Tc (Im-3m)
functional: r²SCAN
volume: 14.4 Å³/atom
experiment: Tc (P63/mmc): volume = 14.30 Å³/atom (diffraction)

LaNb$_8$O$_{14}$ (Pbam)
functional: r²SCAN
volume: 12.3 Å³/atom

Cu$_2$Sn$_2$O$_5$ (P4/mmm)
functional: r2SCAN+rVV10
volume: 14.6 Å³/atom

Cd$_2$BeO$_3$ (P6$_3$/mcm)
functional: r²SCAN
volume: 11.6 Å³/atom